Simulation summary

rhombohedral GeTe, at 4 gigapascals
functional: r²SCAN
calculated band-gap energy: 0.3 eV
expt.: GeTe (R3m) at ambient pressure: optical gap 0.8 eV (crystalline, approximate absorption edge, probably Burstein-shifted above the true gap)

NbNi6Ta (Pmm2, no. 25), +1.5% equibiaxial strain in (100)
functional: GGA-PBE
near-Fermi-level density of states (DOS, window half-width ≈ 0.2 eV): 0.665 states/eV per atom
ΔE vs. the undeformed cell: 6.400 meV per atom
average in-plane normal stress (+ tensile, − compressive): 5.471 GPa

CoAgCuAl (I-4m2), +2% biaxial strain in the (001) plane
functional: GGA-PBE
net magnetization: 0.0 Bohr magnetons per atom

Br6K2Se (Fm-3m, no. 225), +1.5% equibiaxial strain in (001)
functional: GGA-PBEsol
ΔE vs. the undeformed cell: 0.748 meV per atom
average in-plane normal stress (+ tensile, − compressive): 0.268 GPa

β-N4Sn3 (P6_3/m, no. 176)
functional: r²SCAN
K_0: 126 GPa
expt.: N4Sn3 (Fd-3m): bulk modulus 158 GPa (powder, high-pressure X-ray diffraction in argon)

GeSSeSn (Pm, no. 6)
functional: rev-vdW-DF2
distance from selenium to the closest atom in its first coordination shell: 2.616 Å
longest Se–X distance (X = first-shell neighbor): 2.809 Å

Cd4HgSe5 (Cm, no. 8)
functional: Stillinger-Weber (force field)
K_0: 53 GPa

N2NbTa (P-6m2, no. 187), +2.4% equibiaxial strain in (10-10)
functional: GGA-PBEsol
c-axis lattice parameter: 5.663 Å
volumetric mass density: 11.64 g/cm3
mean nearest-neighbour (NN) spacing: 2.201 Å
distance from tantalum to the closest atom in its first coordination shell: 2.200 Å
longest Ta–X distance (X = first-shell neighbor): 2.228 Å
strain component in the direction normal to (10-10): -1.478 %